Calculated properties

Calculations on molybdenum zirconium sulfide (MoZrS4) (space group Cmmm) (pressurized to 2 GPa) with PET-OMAD-S (machine-learned potential) yield an atomic volume of 19.8 Å3/atom.

With rev-vdW-DF2, we obtain for Zn2GeO3 (space group P3m1) an atomic volume of 13.4 Å3/atom.

Calculations on the Fe-Co-Ni compound FeCoNi2 (space group Pmmm) with SevenNet-0 (machine-learned potential) (remark: not the ground state) yield an atomic volume of 11.0 Å3/atom.

Calculations on stannite Cu2HgGeS4 (space group I-42m) with DFT-LDA yield an atomic volume of 19.2 Å3/atom. As measured, it has a volume of 19.84 Å³/atom (diffraction).

With RPBE, we obtain for B2 NiTi an atomic volume of 14.1 Å3/atom. When NiTi (P21/m) is measured, the volume is 13.69 Å³/atom (diffraction).

With DFT-LDA, we obtain for magnesium zinc oxide (Mg3ZnO4) (space group P4/mmm) (-4.5% [001] uniaxial strain) an atomic volume of 9.0 Å3/atom.

Calculations on Ge3BrI5 (space group P3m1) with r2SCAN+rVV10 yield an atomic volume of 34.6 Å3/atom.

Calculations on the Ba-Pt compound BaPt5 (space group P6/mmm) (+1.5% (0001) biaxial strain) with GGA-PBE yield an atomic volume of 20.1 Å3/atom.

With SevenNet-l3i5 (machine-learned potential), we obtain for orthorhombic perovskite CaTiO3 (-1% (001) biaxial strain) an atomic volume of 11.3 Å3/atom. In experiments on unstrained CaTiO3 (Pnma), the volume is 11.18 Å³/atom (298 K, diffraction).

With GGA-PBE, we obtain for scandium aluminum oxide (ScAl3O6) (space group Pm) an atomic volume of 10.7 Å3/atom.

With DFT-LDA, we obtain for 2H-WSe2 (space group P6_3/mmc) an atomic volume of 19.7 Å3/atom. In experiments on it, the volume is 20.26 Å³/atom (diffraction).

With MS2, we obtain for tin scandium tantalum oxide (Sn2ScTaO6) (space group P4/mmm) an atomic volume of 13.2 Å3/atom.